When Cd2AsP3 (C2, no. 5) is calculated with r²SCAN, the average volume per atom is 23.1 A^3/atom.
We ran r²SCAN on Zn4Se2TeS (I-42m, no. 121) and found that its average volume per atom is 23.2 A^3/atom.
As measured, Al2O3 (C2/m) has a volume of 9.37 Å³/atom (diffraction). When theta-Al2O3 (C2/m) is calculated with MACE-MPA-0 (machine-learned potential), the average volume per atom is 9.7 A^3/atom.
In experiments on Ca3NP (Pm-3m), the volume is 21.16 Å³/atom (diffraction). We ran GGA-PBEsol on Ca3NP (Pm-3m) and found that its average volume per atom is 20.4 A^3/atom.
When CaTiO3 (I4/mcm) is measured, the volume is 11.76 Å³/atom (298 K, diffraction). When tetragonal CaTiO3 (I4/mcm, no. 140) is calculated with rigid-ion Morse (force field), the average volume per atom is 11.3 A^3/atom.
When Ca3La3Cd2 (R-3m) is calculated with SevenNet-l3i5 (machine-learned potential), the average volume per atom is 33.3 A^3/atom.
We ran GGA-PBEsol on HfZrTiGeO8 (I-4) and found that its average volume per atom is 10.4 A^3/atom.
When NaBi3 (P6_3/mmc, no. 194) is calculated with AM05, the average volume per atom is 30.2 A^3/atom.
We ran PET-MAD-S 1.6 (machine-learned potential) on FeB-type TiSi and found that its average volume per atom is 14.8 A^3/atom.
We ran MACE-MPA-0 (machine-learned potential) on KLaTi2O6 (I-42m, no. 121) and found that its average volume per atom is 12.1 A^3/atom.
When AlIn (P4/mmm, no. 123) is calculated with LDA, the average volume per atom is 20.6 A^3/atom.
We ran SevenNet-0 (machine-learned potential) on TaNbC2 (P-6m2, no. 187) and found that its average volume per atom is 13.3 A^3/atom.
When In4As3P (Cm, no. 8) is calculated with PET-OMat-S (machine-learned potential), the average volume per atom is 28.9 A^3/atom.
When NiCuAl (I4mm, no. 107) is calculated with GGA-PBEsol, the average volume per atom is 11.7 A^3/atom.
We ran PET-OMat-S+D3(BJ) (machine-learned potential) on In2AsSb (Pmn21) and found that its average volume per atom is 31.7 A^3/atom.
When GaIn3O6 (Cm, no. 8) is calculated with MACE-MPA-0 (machine-learned potential), the average volume per atom is 13.8 A^3/atom.
We ran PBE+D3(BJ) on Mo4ReS10 (Cm, no. 8) and found that its average volume per atom is 17.0 A^3/atom.
When InSn (P6_3/mmc, no. 194) is calculated with MACE-MPA-0 (machine-learned potential), the average volume per atom is 29.7 A^3/atom.
When Ba2TaSnO6 (Fm-3m) is calculated with GGA-PBEsol, the average volume per atom is 14.9 A^3/atom.
When SnWO5 (Pmc2_1, no. 26) is calculated with GGA-PBEsol, the average volume per atom is 13.1 A^3/atom.
We ran GGA-PBE on Cd4Te3S (P-43m) and found that its average volume per atom is 34.0 A^3/atom.
When GeSe2 (Ibam, no. 72) is calculated with PBE+D3, the average volume per atom is 28.8 A^3/atom.
When NbMn (R-3m, no. 166) is calculated with PET-OMat-S (machine-learned potential), the average volume per atom is 15.0 A^3/atom.
When CuInSe2 (I-42d) is measured, the volume is 24.30 Å³/atom (293 K, diffraction). When chalcopyrite CuInSe2 (I-42d, no. 122) is calculated with PET-MAD-S 1.6+D3(BJ) (machine-learned potential), the average volume per atom is 24.2 A^3/atom.